{"formula": "RbYS2", "sg": "R-3m", "case": "+1.6% biaxial strain in the (0001) plane", "xc": "mBJ", "computed smallest direct gap [eV]": 3.918}
{"formula": "C3Si2Ti", "sg": "I-4m2", "case": "(001) in-plane biaxial strain of +0.5%", "xc": "DFT-HSE06", "computed smallest direct gap [eV]": 1.708}
{"formula": "zinc blende GaSb", "xc": "DFT-PBEsol", "bulk modulus [GPa]": 51, "expt.": "bulk modulus 56.1 GPa (4-coordinated)"}
{"formula": "AlNaSi", "sg": "P4/nmm", "case": "under biaxial strain of +2% in the (001) plane, other dimensions fixed", "xc": "DFT-PBEsol", "density of states within about 0.2 eV of the Fermi level [states/eV per atom]": 0.140, "Drude plasma energy (mean over directions) [eV]": 2.175, "Drude plasma energy (in the basal plane) [eV]": 2.649, "Drude plasma energy (along c) [eV]": 0.408, "resistivity times mean free path, ρλ (mean over directions) [10⁻¹⁶ Ω m²]": 50.27, "resistivity times mean free path, ρλ (in the basal plane) [10⁻¹⁶ Ω m²]": 34.07}
{"formula": "AlBPSb", "sg": "P3m1", "xc": "DFT-r2SCAN", "remark": "without LO-TO splitting", "top optical phonon [cm⁻¹]": 657}
{"formula": "A-type O3Y2", "xc": "rSCAN", "computed smallest direct gap [eV]": 5.287, "expt.": "O3Y2 (Ia-3): band gap 5.6 eV (approximate)"}
{"formula": "C54 NbSi2", "sg": "Fddd", "xc": "DFT-PBEsol", "resistivity at 300 K [μΩ cm]": 25, "expt.": "NbSi2 (P6222): resistivity 50 μΩ cm"}
{"formula": "Al2CuTi", "sg": "P4/mmm", "xc": "PW91", "lowest optical phonon at the zone centre (negative if imaginary) [cm⁻¹]": 173.8}
{"formula": "AsNiSe", "sg": "P2_13", "xc": "DFT-HSE06", "computed band gap [eV]": 0.0}
{"formula": "A15 Nb3Sn", "sg": "Pm-3n", "xc": "DFT-r2SCAN", "lattice constant a [Å]": 5.302, "density [g/cm³]": 8.856, "mean distance to the nearest neighbour [Å]": 2.729, "mean distance from Sn to its 12 nearest neighbours [Å]": 2.964, "expt.": "a = 5.291 Å (Cr3Si type, 75 at.% Nb), density 8.92 g/cm³"}
{"formula": "B1 CNb", "xc": "DFT-PBEsol", "bulk modulus [GPa]": 322, "expt.": "bulk modulus 307 GPa (initial value from lattice parameter compression, shock-based marker pressure scale, high-pressure X-ray diffraction)"}
{"formula": "rock salt MgS", "case": "+3% axial strain in the [001] direction", "xc": "GW (G0W0@PBE)", "computed smallest direct gap [eV]": 4.983}
{"formula": "MgO", "sg": "Fm-3m", "case": "+2.4% biaxial strain in the (001) plane", "xc": "PET-OMAD-S (machine-learned potential)", "energy relative to the unstrained cell [meV/atom]": 9.990, "mean in-plane stress, positive in tension [GPa]": 6.657}
{"formula": "Al3Pt2", "sg": "P-3m1", "case": "at a pressure of 20 GPa", "xc": "DFT-PBEsol", "density of states within about 0.2 eV of the Fermi level [states/eV per atom]": 0.164, "Drude plasma energy (mean over directions) [eV]": 5.698, "Drude plasma energy (in the basal plane) [eV]": 6.215, "Drude plasma energy (along c) [eV]": 4.489, "resistivity times mean free path, ρλ (mean over directions) [10⁻¹⁶ Ω m²]": 16.05, "resistivity times mean free path, ρλ (in the basal plane) [10⁻¹⁶ Ω m²]": 13.46}
{"formula": "2H-Si", "xc": "DFT-PBE", "volume [Å³ per atom]": 20, "expt.": "Si (Fd-3m): volume 20.02 Å³/atom (diffraction)"}
{"formula": "cubic BAs", "sg": "F-43m", "case": "+2.4% biaxial strain in the (001) plane", "xc": "DFT-PBEsol", "density [g/cm³]": 5.035, "mean distance to the nearest neighbour [Å]": 2.095, "shortest distance from B to its first shell of neighbours [Å]": 2.095, "longest distance from B to its first shell of neighbours [Å]": 2.095, "strain normal to the (001) plane [%]": -1.271, "expt.": "unstrained BAs (zincblende, F-43m): density 5.22 g/cm³ (300 K)"}
{"formula": "CInTi2 MAX phase", "xc": "DFT-PBEsol", "resistivity at 300 K [μΩ cm]": 12, "expt.": "resistivity 20 μΩ cm (300 K)"}
{"formula": "LiI", "sg": "Fm-3m", "case": "-2% uniaxial strain along [001]", "xc": "GW (G0W0@PBE)", "computed band gap [eV]": 6.0, "expt.": "unstrained LiI (NaCl structure, Fm-3m): band gap 6.1 eV"}
{"formula": "CdPbY", "sg": "F-43m", "xc": "DFT-PBEsol", "density [g/cm³]": 8.113, "mean distance to the nearest neighbour [Å]": 3.006, "lattice constant a [Å]": 6.942, "mean distance from the Cd site to its 8 nearest neighbours [Å]": 3.006}
{"formula": "alpha-Li2O", "case": "at a pressure of 5 GPa", "xc": "DFT-PBEsol", "volume [Å³ per atom]": 8, "expt.": "Li2O (Fm-3m) at ambient pressure: volume 8.22 Å³/atom (diffraction)"}
{"formula": "AgMo3", "sg": "Pm-3m", "case": "on the lattice of AgAl3", "xc": "TPSS", "density of states within about 0.2 eV of the Fermi level [states/eV per atom]": 0.646, "mean Fermi velocity [10⁵ m/s]": 5.961}
{"formula": "hexagonal Na3Sb", "case": "(0001) in-plane biaxial strain of +1%", "xc": "PET-OMat-S (machine-learned potential)", "energy relative to the unstrained cell [meV/atom]": 0.936, "mean in-plane stress, positive in tension [GPa]": 0.492}
{"formula": "B3 BeTe", "xc": "DFT-PBEsol", "bulk modulus [GPa]": 61, "expt.": "bulk modulus 66.8 GPa (zinc blende (B3), powder, 300 K)"}
{"formula": "A15 HgTi3", "xc": "PET-OMAD-S (machine-learned potential)", "remark": "without LO-TO splitting", "top optical phonon [cm⁻¹]": 294}
{"formula": "Ca4SeO3", "sg": "Pm-3m", "xc": "PET-OMAD-S (machine-learned potential)", "shear modulus (Hill average) [GPa]": 58.06, "Young's modulus (Hill average) [GPa]": 140.5, "highest zone-centre vibration of the computed cell [cm⁻¹]": 408.3, "Poisson's ratio (Hill average)": 0.210, "longitudinal speed of sound in a polycrystal [km/s]": 6.732, "transverse speed of sound in a polycrystal [km/s]": 4.078}
{"formula": "zinc blende TeZn", "case": "at a pressure of 1 GPa", "xc": "GW (G0W0@PBE)", "computed smallest direct gap [eV]": 2.379, "expt.": "TeZn (F-43m) at ambient pressure: band gap 2.26 eV"}
{"formula": "rock-salt NaBr", "sg": "Fm-3m", "xc": "DFT-PBEsol", "highest zone-centre vibration of the computed cell [cm⁻¹]": 150.3, "Poisson's ratio (Hill average)": 0.263, "longitudinal speed of sound in a polycrystal [km/s]": 3.432, "transverse speed of sound in a polycrystal [km/s]": 1.946, "elastic Debye temperature [K]": 217.8, "expt.": "Poisson's ratio 0.264 (isotropic average of measured elastic constants), longitudinal speed of sound 3.33 km/s (NaCl structure, polycrystal, derived from elastic constants and density, VRH average), transverse speed of sound 1.89 km/s (at 298 K), Debye temperature 225 K (from elastic constants at 4.2 K)"}
{"formula": "TaN", "sg": "P63/mmc", "xc": "PET-OMAD-S (machine-learned potential)", "remark": "without LO-TO splitting", "top optical phonon [cm⁻¹]": 662}
{"formula": "MoNb2N3", "sg": "P-6m2", "xc": "DFT-r2SCAN", "resistivity at 300 K [μΩ cm]": 54}
{"formula": "Ru2Ti3", "sg": "I4/mmm", "xc": "DFT-PBEsol", "density [g/cm³]": 7.928, "mean distance to the nearest neighbour [Å]": 2.625, "lattice constant a [Å]": 3.051, "lattice constant c [Å]": 15.56, "mean distance from the Ti site to its 14 nearest neighbours [Å]": 2.844}
{"formula": "WAlC2", "sg": "P3m1", "xc": "revTPSS", "density of states within about 0.2 eV of the Fermi level [states/eV per atom]": 0.415, "mean Fermi velocity [10⁵ m/s]": 3.281}
{"formula": "CNNbV", "sg": "P3m1", "xc": "DFT-PBE", "density of states within about 0.2 eV of the Fermi level [states/eV per atom]": 0.511, "mean Fermi velocity [10⁵ m/s]": 3.652}